{"formula": "CuNO3 (copper(I) nitrate)", "sg": "R-3c", "xc": "mTASK", "calculated Eg^dir [eV]": 0.934}
{"formula": "ZnS (zinc sulfide)", "sg": "P3m1", "case": "+2% isotropic strain within the (10-10) plane", "xc": "PBEsol+U", "calculated Eg^dir [eV]": 2.017, "measured": "unstrained ZnS (β, F-43m): band gap 3.54 eV (300 K)"}
{"formula": "LiNa2BN2", "sg": "I4/mmm", "xc": "LDA", "calculated Eg^dir [eV]": 1.541}
{"formula": "ordered InSe0.75S0.25", "sg": "Cm", "xc": "HSE06+D3(BJ)", "calculated Eg^dir [eV]": 1.274, "hole eff. mass (directional harmonic avg.) [m0]": 0.265, "Hill shear modulus [GPa]": 18.76, "Hill Young's modulus EH [GPa]": 47.38, "Poisson's ratio (Voigt–Reuss–Hill average)": 0.263}
{"formula": "In2Ga3Sb2As3", "sg": "Imm2", "xc": "HSE06", "calculated Eg^dir [eV]": 0.277}
{"formula": "Sr2GeO4", "sg": "Ama2", "xc": "RS-DDH", "calculated Eg^dir [eV]": 6.214}
{"formula": "In5As2Sb3", "sg": "Imm2", "case": "-4.5% biaxial strain in the (001) plane, other dimensions held", "xc": "HISS", "calculated Eg^dir [eV]": 0.856, "energy difference ΔE with respect to the unstrained lattice [meV atom⁻¹]": 54.69, "⟨σ∥⟩ (tension positive) [GPa]": -6.790, "measured": "unstrained InAs0.4Sb0.6 (alloy, F-43m): optical gap 0.1 eV (298 K, approximate composition of gap minimum; may be raised by Moss-Burstein shift, optical absorption)"}
{"formula": "Li5PTe", "sg": "P4/mmm", "xc": "PBEsol", "calculated Eg^dir [eV]": 1.654}
{"formula": "InGaAl2O6", "sg": "R3m", "xc": "N12", "calculated Eg^dir [eV]": 2.697}
{"formula": "GaS (gallium(II) sulfide)", "sg": "R-3m", "xc": "HSE06+D3(BJ)", "calculated Eg^dir [eV]": 2.634, "measured": "GaS (3-layer polytype, R-3m): band gap 2.55 eV (film, room-temperature photoluminescence)"}
{"formula": "Sc2ZnSnO6", "sg": "R3", "case": "under uniaxial strain of +2% in the [0001] direction, other dimensions fixed", "xc": "r2SCAN", "calculated Eg^dir [eV]": 3.684}
{"formula": "ZnThBr6", "sg": "C2/m", "xc": "optB86b-vdW", "calculated Eg^dir [eV]": 2.754}